Y2CI2 (P-3m1): theory against experiment

### Lattice constant c
| source | value | notes |
|---|---|---|
| HSE06+D3 | 10.64 Å | calculated |
| r²SCAN+D3(BJ) | 10.48 Å | calculated |
| expt. | 10.404 Å | - |

### Lattice constant a
| source | value | notes |
|---|---|---|
| r²SCAN+D3(BJ) | 3.856 Å | calculated |
| HSE06+D3 | 3.84 Å | calculated |
| expt. | 3.922 Å | - |